{"compound": "cadmium zirconate", "space_group": "R-3c", "method": "MACE-MPA-0 (machine-learned potential)", "remark": "without LO-TO splitting", "highest phonon wavenumber at q = 0 (without LO–TO splitting) [cm-1]": 706}
{"compound": "cubic inverse perovskite Ca₃GeO", "system": "+3% equibiaxial strain in (001)", "method": "WC", "average volume per atom [Å³ per atom]": 21.4, "measured": "unstrained Ca3GeO (Pm-3m): volume 21.14 Å³/atom (diffraction)"}
{"compound": "Cr₄CP₃", "space_group": "C2", "method": "DFT-PBEsol", "average volume per atom [Å³ per atom]": 10.7}
{"compound": "ZnScBi", "space_group": "P4/nmm", "method": "DFT-HSE06", "theoretical E_gap [eV]": 0.00}
{"compound": "Zr₃NbMg₂C₂", "space_group": "P3m1", "system": "P3m1 chemical order, 17% hetero-pairs", "method": "DFT-HSE06", "DOS within ~0.4 eV of EF [states/eV per atom]": 0.540}
{"compound": "Mn₆NO", "space_group": "R-3", "method": "DFT-PBEsol", "remark": "not the ground state; doubtful; without LO-TO splitting", "highest phonon wavenumber at q = 0 (without LO–TO splitting) [cm-1]": 655}
{"compound": "TaRu5Al4", "space_group": "P4/mmm", "method": "DFT-r2SCAN", "enthalpy of formation [eV atom⁻¹]": -0.73}
{"compound": "NbAs2", "space_group": "C2/m", "system": "+2.4% biaxial strain in the (001) plane", "method": "DFT-HSE06", "strain energy [meV atom⁻¹]": 20.85, "average in-plane stress (tensile positive) [GPa]": 6.586}
{"compound": "VSn₃S₇Se", "space_group": "P3m1", "system": "-2% equibiaxial strain in (0001)", "method": "rVV10", "lattice strain perpendicular to the (0001) planes [%]": 2.090}
{"compound": "Pt₃AuGa₄", "space_group": "P4/mmm", "method": "BEEF-vdW", "enthalpy of formation [eV atom⁻¹]": -0.36}
{"compound": "Sn₃Se₄Te₂", "space_group": "P-6m2", "method": "DFT (LDA)", "remark": "doubtful: it includes the strain energy of another functional's geometry", "enthalpy of formation [eV atom⁻¹]": -0.10}
{"compound": "Bi₂HfN₂S₂", "space_group": "I4/mmm", "method": "DFT-PBEsol", "average volume per atom [Å³ per atom]": 18.3}